DFT results

r2SCAN+rVV10 run on hexagonal La2NiTcO6 in No. 194 finished: formation energy = -2.32 eV/atom
r2SCAN run on TaGa4 in F-43m finished: formation energy = -0.04 eV/atom
r2SCAN+U run on rhombohedral Mn3MoO6 in No. 146 finished: formation energy = -2.01 eV/atom
PBE run on tetragonal Cs2Hg2MnS4 in No. 82 finished: formation energy = -0.64 eV/atom
r2SCAN run on AgBeF5 in P4/n finished: formation energy = -2.12 eV/atom
r2SCAN run on K2LiNbO4 in Pc finished: formation energy = -2.45 eV/atom
r2SCAN+rVV10 run on orthorhombic BaSnS3 in No. 20 finished: formation energy = -1.30 eV/atom
r2SCAN run on rhombohedral Li2NiGe in No. 166 finished: formation energy = -0.37 eV/atom
PBE run on tetragonal MgB2O4 (magnesium metaborate) in No. 82 finished: formation energy = -2.50 eV/atom
r2SCAN run on trigonal Mg2CdAs2 in No. 156 finished: formation energy = -0.56 eV/atom
r2SCAN run on monoclinic ordered Hf0.5Ti0.5O2 in No. 13 finished: formation energy = -3.53 eV/atom [observed: HfTiO4 (orthorhombic alpha-PbO2 type, disordered, Pbcn): formation enthalpy -2034 kJ/mol, or -3.513 eV/atom (powder, 298 K, oxide-melt solution calorimetry with tabulated oxide enthalpies)]
r2SCAN run on TiRu2Os3Al4 in P4/mmm finished: formation energy = -0.63 eV/atom
r2SCAN run on rhombohedral ZrTaO3F3 in No. 146 finished: formation energy = -3.58 eV/atom
r2SCAN run on Ce3Si2 in P4/mbm finished: formation energy = -0.64 eV/atom
r2SCAN run on trigonal ZnPdTeO6 in No. 149 finished: formation energy = -0.99 eV/atom
r2SCAN+rVV10 run on RhTeI in P63mc finished: formation energy = -0.40 eV/atom
r2SCAN run on Ba2PaTiO6 in Fm-3m finished: formation energy = -3.47 eV/atom
r2SCAN run on cubic ZrSnF6 in No. 225 finished: formation energy = -3.35 eV/atom
r2SCAN run on orthorhombic Si (elemental silicon) in No. 65, spin-restricted finished: formation energy = 0.07 eV/atom
r2SCAN+rVV10 run on orthorhombic Ag3I2Br in No. 71 finished: formation energy = -0.31 eV/atom
vdW-DF3-opt2 run on orthorhombic LaBeO in No. 63 finished: formation energy = -1.99 eV/atom
r2SCAN run on orthorhombic K2CoH7 in No. 44 finished: formation energy = -0.22 eV/atom
r2SCAN+U run on triclinic TiVClF5 in No. 1 finished: formation energy = -3.09 eV/atom
r2SCAN run on orthorhombic KCd2Bi2 in No. 62, spin-restricted finished: formation energy = -0.22 eV/atom